Simulation summary

[PET-OMat-S+D3(BJ) (machine-learned potential)] zinc-blende GaN: volume = 11.5 Å³ per atom [expt.: GaN (P63mc): volume = 11.52 Å³/atom (diffraction)]
[DFT-r2SCAN] ScNbCS (R3m), -0.8% uniaxial strain along [0001]: volume = 14.3 Å³ per atom
[rev-vdW-DF2] MgGeO2 (Amm2): density = 4.530 g/cm³, mean distance to the nearest neighbour = 2.001 Å, lattice constant a = 3.027 Å, lattice constant b = 3.100 Å, lattice constant c = 10.07 Å, mean distance from the Ge site to its 5 nearest neighbours = 2.149 Å
[DFT (LDA)] Zr₂SrBaO₆ (P4/mmm), under biaxial strain of +3.6% in the (001) plane, other dimensions fixed: mean electron effective mass = 0.50 electron masses
[rigid-ion Morse (force field)] Ti₂CoMgO₆ (R3), uniaxially strained by +1.2% along [1-100]: volume = 10.6 Å³ per atom
[DFT-PBEsol] Ga₄As₃Sb (Cm), +0.5% equibiaxial strain in (001): energy relative to the unstrained cell = 0.375 meV/atom, mean in-plane stress, positive in tension = 0.591 GPa
[DFT (LDA)] Bi₂Mg (Cmcm): calculated band gap = 0.00 eV
[PBE+D3(BJ)] CdCl₂ (P-4m2): lowest optical phonon at the zone centre (negative if imaginary) = 49.10 cm⁻¹, mean electronic relative permittivity = 3.175, long-wavelength refractive index (mean over directions) = 1.782, birefringence (extraordinary less ordinary index) = -0.071 [expt.: CdCl2 (R-3m): refractive index = 1.714 (at 589 nm, least principal value)]
[vdW-DF-cx] In₂CH₂ (I-4m2), using the Y₂CH₂ cell parameters: calculated band gap = 0.65 eV
[PBE+D3(BJ)] Nb₄S₅Se₃ (P3m1): density = 5.420 g/cm³, mean distance to the nearest neighbour = 2.508 Å, lattice constant a = 3.345 Å, lattice constant c = 24.30 Å, mean distance from the Nb site to its 6 nearest neighbours = 2.515 Å
[DFT-r2SCAN] AlGaNAs (P3m1), +2% equibiaxial strain in (0001): volume = 17.0 Å³ per atom
[DFT-r2SCAN] TiGeO₄ (Pnc2), using the SnGeO₄ cell parameters: mean distance to the nearest neighbour = 1.921 Å, mean distance from the Ti site to its 6 nearest neighbours = 2.018 Å
[DFT-PBEsol] Hf₇NbSi₈ (Pmmm): volume = 16.8 Å³ per atom
[DFT-HSE06] WZ InP: calculated smallest direct gap = 1.304 eV [expt.: InP (P63mc): band gap = 1.42 eV (nanostructure, 300 K, photoluminescence)]
[DFT-PBEsol] NiCoSi₄ (C2/m), shear strain of +2.25% between the [010] and [001] directions: density of states within about 0.4 eV of the Fermi level = 0.183 states/eV per atom, energy relative to the unstrained cell = 1.899 meV/atom, shear stress = 2.082 GPa
[LDA+U] MoCrO₆, nanosheet, ε_biax = +0.5% in plane (remark: doubtful): electron affinity = 7.73 eV